Simulation summary

PBE gives Au1 Fe2 Ge1 Sr1 (P4/nmm, #129) a cell volume per atom of 19.2 Å³/atom.

r²SCAN gives Ba4SbNbS8 (C2/m) (+2.4% uniaxial strain along [010]) a cell volume per atom of 28.3 Å³/atom.

LDA predicts that Cd1 F8 Sr3 (Pm-3m, #221) has a harmonic average of the effective mass of holes over crystal directions of 3.723 m_e.

SCAN predicts that Mo1 Se2 Ta1 Te2 (P-6m2, #187) ((0001) plane strained biaxially by +3.6%) has a DOS within ~0.2 eV of E_F of 0.555 states/eV per atom.

PET-OMat-S+D3(BJ) (machine-learned potential) gives As2 In4 P1 Sb1 (Aem2, #39) a formation energy from the elements of -0.12 eV atom⁻¹.

PET-MAD-S 1.6 (machine-learned potential) gives HfZrC2 (R-3m) (+2% biaxial strain in the (0001) plane, other dimensions held) a lowest optical-branch frequency at the BZ center (negative for an imaginary mode) of 129.0 cm⁻¹.

PBEsol gives Cd1 Mg1 O4 Zn2 (Amm2, #38) (uniaxially strained by +0.8% along [010]) an electron effective mass m* of 0.17 m_e.

PBE+D3(BJ) gives Al1 B1 N1 Sb1 (Pmm2, #25) (at 3 GPa) a DOS within ~0.2 eV of E_F of 0.234 states/eV per atom.

PET-OMat-S (machine-learned potential) predicts that Ga2 La1 (P6/mmm, #191) ((0001) plane strained biaxially by -0.75%) has a cell volume per atom of 23.9 Å³/atom. Measurements on unstrained Ga2 La1 (P6/mmm) find a volume of 23.72 Å³/atom (293 K, diffraction).

PBEsol gives ordered TiSi0.625Ge0.375 (P2/m, #10) a cell volume per atom of 14.7 Å³/atom.

LDA predicts that Ba1 O6 Ru2 Sr1 (P4/mmm, #123) ((001) plane strained biaxially by -4.5%) (remark: doubtful) has a net spin moment of 0.00 μ_B/atom.

r²SCAN predicts that cassiterite (tin dioxide) has a calculated band-gap energy of 1.58 eV. Experimentally, it has a band gap of 3.6 eV (tetragonal).